{"compound": "Se4SnTa", "space_group": "P2/m", "method": "PBE+D3(BJ)", "formation energy [eV per atom]": -0.5}
{"compound": "FeMnNi2", "space_group": "Imm2", "system": "+1.5% biaxial strain parallel to (001), zero out-of-plane strain", "method": "PBEsol", "mean distance to the nearest neighbour [Å]": 2.467, "shortest distance from Mn to its first shell of neighbours [Å]": 2.461, "longest distance from Mn to its first shell of neighbours [Å]": 2.515}
{"compound": "N8Si5Zr", "space_group": "Pm", "system": "lattice fixed to that of GeSi5N8", "method": "GFN1-xTB (tight binding)", "remark": "doubtful", "mean electron effective mass [electron masses]": 5.81}
{"compound": "CuSiZn", "space_group": "P-62m", "method": "PBE", "volume [Å³ per atom]": 15}
{"compound": "AlCu7", "space_group": "R-3m", "system": "(11-20) plane strained biaxially by -0.8%", "method": "PBEsol", "lattice constant c [Å]": 48.77, "density [g/cm³]": 8.353, "mean distance to the nearest neighbour [Å]": 2.506, "shortest distance from Cu to its first shell of neighbours [Å]": 2.496, "longest distance from Cu to its first shell of neighbours [Å]": 2.602, "strain normal to the (11-20) plane [%]": 0.827}
{"compound": "CSiTaZr", "space_group": "R3m", "system": "pressure: 9 GPa", "method": "PBEsol", "density of states within about 0.2 eV of the Fermi level [states/eV per atom]": 0.607, "mean Fermi velocity [10⁵ m/s]": 4.271}
{"compound": "Al2Pb", "space_group": "Fm-3m", "method": "PET-OMat-S (machine-learned potential)", "lowest optical phonon at the zone centre (negative if imaginary) [cm⁻¹]": 129.4}
{"compound": "HfO4W", "space_group": "Cmmm", "method": "r2SCAN", "remark": "doubtful: it includes the strain energy of another functional's geometry", "formation energy [eV per atom]": -2.7}
{"compound": "AlBAs2", "space_group": "P3m1", "method": "rev-vdW-DF2", "formation energy [eV per atom]": 0.2}
{"compound": "CdSe2Ta", "space_group": "P-6m2", "method": "r2SCAN", "lowest optical phonon at the zone centre (negative if imaginary) [cm⁻¹]": 20.55}
{"compound": "ScGa3Al2N6", "space_group": "Cm", "system": "+1.5% uniaxial strain along [100], other dimensions held", "method": "PET-OMAD-S (machine-learned potential)", "energy relative to the unstrained cell [meV/atom]": 2.225, "uniaxial stress, positive in tension [GPa]": 4.099}
{"compound": "Al2Co", "space_group": "P-3m1", "method": "r2SCAN", "density of states within about 0.2 eV of the Fermi level [states/eV per atom]": 0.444, "mean Fermi velocity [10⁵ m/s]": 5.504, "spin polarisation near the Fermi level [%]": -22.01, "largest spin moment on one atom [μB]": 0.983}
{"compound": "AgO2Sc", "space_group": "P4/mmm", "method": "PBE+D3(BJ)", "formation energy [eV per atom]": -1.6}
{"compound": "Na4Cu2CrO6", "space_group": "Cm", "method": "r2SCAN", "largest spin moment on one atom [μB]": 2.820}
{"compound": "O6Pb2TiZr", "space_group": "P4/mmm", "method": "PBE", "remark": "doubtful", "mean electron effective mass [electron masses]": 0.79}
{"compound": "AlAs3Sr3", "space_group": "Cmce", "system": "-1.5% uniaxial strain parallel to [100]", "method": "r2SCAN", "computed smallest direct gap [eV]": 1.304}
{"compound": "RuNbO4", "space_group": "I-4m2", "method": "r2SCAN", "remark": "doubtful", "net magnetic moment [μB per atom]": 0.2}
{"compound": "NbS3TeW", "space_group": "P3m1", "system": "(0001) plane strained biaxially by +0.8%", "method": "PBE+D3(BJ)", "strain normal to the (0001) plane [%]": -0.663}
{"compound": "Al5As6Ga2InSb2", "space_group": "Pm", "system": "-2% uniaxial strain parallel to [010]", "method": "r2SCAN+rVV10", "hole mass (harmonic mean over directions) [m_e]": 0.287}
{"compound": "Al4GaP5", "space_group": "R3m", "system": "+3% biaxial strain parallel to (0001), zero out-of-plane strain", "method": "PET-OMat-S (machine-learned potential)", "energy relative to the unstrained cell [meV/atom]": 22.24, "mean in-plane stress, positive in tension [GPa]": 5.320}
{"compound": "BrLi", "space_group": "P6_3/mmc", "system": "(10-10) plane strained biaxially by -3%", "method": "PBE", "remark": "doubtful; without LO-TO splitting", "highest zone-center phonon frequency [cm⁻¹]": 408, "experimental value": "BrLi (Fm-3m): highest zone-centre phonon 171 cm⁻¹ (film, 295 K, far-infrared transmission minimum)"}
{"compound": "Al2GaInO6", "space_group": "R3", "system": "(0001) plane strained biaxially by +2.4%", "method": "PBE", "mean electron effective mass [electron masses]": 0.27}
{"compound": "NaLaMn2O6", "space_group": "P4/mmm", "system": "-0.8% uniaxial strain along [110]", "method": "PBEsol", "remark": "not the ground state", "net magnetic moment [μB per atom]": 0.6}
{"compound": "AlBi2LiPb", "space_group": "Pmmm", "system": "(001) plane strained biaxially by +1.2%", "method": "PBEsol", "volume [Å³ per atom]": 33}
{"compound": "antifluorite Be2C", "system": "-2.25% uniaxial strain parallel to [111]", "method": "HSE06@PBE", "computed smallest direct gap [eV]": 4.896}
{"compound": "Co5FeMnPt", "space_group": "Pmmm", "system": "+1% uniaxial strain parallel to [010]", "method": "MACE-MPA-0 (machine-learned potential)", "energy relative to the unstrained cell [meV/atom]": 0.904, "uniaxial stress, positive in tension [GPa]": 2.331}
{"compound": "NbO5Ta", "space_group": "P2/m", "system": "-2.25% uniaxial strain parallel to [010]", "method": "SevenNet-l3i5 (machine-learned potential)", "volume [Å³ per atom]": 18}
{"compound": "ReS4W", "space_group": "P-6m2", "system": "pressure: 1 GPa", "method": "optB86b-vdW", "net magnetic moment [μB per atom]": 0.1}
{"compound": "Lu3Ni4Sb4Y", "space_group": "P-43m", "system": "pressure: 9 GPa", "method": "r2SCAN", "remark": "without LO-TO splitting", "highest zone-center phonon frequency [cm⁻¹]": 246}
{"compound": "rutile O2Sn", "space_group": "P4_2/mnm", "method": "PBEsol", "elastic constant C44 [GPa]": 89.10, "Poisson's ratio (Hill average)": 0.300, "experimental value": "C44 103.1 GPa (single crystal, 300 K), Poisson's ratio 0.29 (298 K)"}
{"compound": "Ge3Si2Sn", "space_group": "Cm", "system": "ordered variant in Cm", "method": "PBEsol", "formation energy [eV per atom]": 0.1}
{"compound": "NNb", "space_group": "I4_1md", "system": "+2% biaxial strain parallel to (100), zero out-of-plane strain", "method": "PBE", "computed band gap [eV]": 0.3, "experimental value": "unstrained NNb (δ, cubic, Fm-3m): band gap 0 eV (a metal, no gap)"}